Calculated properties

* C6N4 in Pm-3m: DD-RSH-CAM calculated minimum direct band gap 5.591 eV
* H2Ca2O3 in P-3m1: HSE06+BSE electron–hole binding energy of the lowest direct excitonic state 0.714 eV, energy of the lowest optically active exciton 4.783 eV, n at 589 nm including e–h interaction 1.758
* CoPt4Ni3 in I4/mmm, at 3 GPa: PBEsol volume 12.7 Å^3/atom
* Cu2HgSiS4 in I-42m: OFR2 volume 19.0 Å^3/atom
* Sc2RuAu in P4/mmm: r2SCAN mass density 9.034 g/cm³, mean distance to the closest neighbouring atom 2.817 Å
* TaCr2CN2 in P3m1: PET-OMat-S (machine-learned potential) (remark: without LO-TO splitting) maximum zone-center phonon frequency (no LO-TO splitting) 756 cm-1
* PtCo3Ga4 in R3, in the PtPd3Ga4 lattice: r2SCAN mean distance to the closest neighbouring atom 2.482 Å, ⟨d⟩ from the Co site to its 13 NNs 2.803 Å
* InBP2 in P3m1, (0001)-plane biaxial strain: -0.75%: PET-OMat-S (machine-learned potential) volume 17.9 Å^3/atom
* ZrSn2Te6 in P-31c: r2SCAN+D3(BJ) DOS within ~0.4 eV of E_F 0.599 states/eV per atom
* WMo2SiN2 in P4mm: HSE06 calculated band gap E_g 0.00 eV
* Ag2AuSb4 in C2/m: HSE06 (remark: doubtful: it includes the strain energy of another functional's geometry) E_form 0.12 eV/atom
* Pd3Ni3Cd2 in Pmmm: r2SCAN+rVV10 net magnetic moment μ 0.31 μ_B/atom
* SrMg2P2O8 in R-3: mBEEF electron band mass 0.46 mₑ
* Au3Ge in Pm-3m: rMS-RPBEl E_form 0.07 eV/atom
* FeB-type MnB in Pnma, +0.75% uniaxial strain parallel to [010]: optPBE-vdW net magnetic moment μ 0.87 μ_B/atom [expt.: unstrained MnB (Pnma): saturation moment per atom = 0.9182 μB (powder, magnetometry)]
* Ti2WP2 in P4/mbm: PBEsol incompressibility 199 GPa
* C10H18Br2N4S2Sn in P-1, +2.4% uniaxial strain parallel to [010]: HISS (remark: doubtful: the cells may differ in a second way, such as a distortion that only some of them made, so their differences needn't come from the stated change) calculated band gap E_g 4.98 eV
* Ta3Au in Cmmm, external pressure of 8 GPa: r2SCAN volume 17.1 Å^3/atom [expt.: Ta3Au (Pm-3n) at ambient pressure: volume = 17.78 Å³/atom (diffraction)]
* VCrPt6 in P4/mmm, (001)-plane biaxial strain: +1.5%: BEEF-vdW (remark: doubtful) energy relative to the unstrained structure 5.461 meV/atom
* SrPtGe3 in I4mm, -3% biaxial strain in the (001) plane: r2SCAN a-axis lattice constant 4.379 Å, c 10.41 Å, mass density 8.326 g/cm³, mean distance to the closest neighbouring atom 2.636 Å, d_min(Ge–first shell) 2.473 Å, distance from Ge to its farthest first-shell neighbor 2.678 Å [expt.: unstrained SrPtGe3 (BaNiSn3 type, I4mm): a = 4.486, c = 10.136 Å (powder, X-ray Rietveld refinement)]
* Yb4Sb2O in I4/mmm, in the Yb4As2O lattice: HSE06 (remark: 4f levels left out) calculated band gap E_g 0.73 eV
* Nb2Rh in Fmmm: rVV10 E_form -0.23 eV/atom
* GdScO3 in P63/mmc: PBEsol+SOC net magnetic moment μ 1.39 μ_B/atom
* Ti2TaMoNi2 in P4mm: PET-OMat-S (machine-learned potential) volume 14.7 Å^3/atom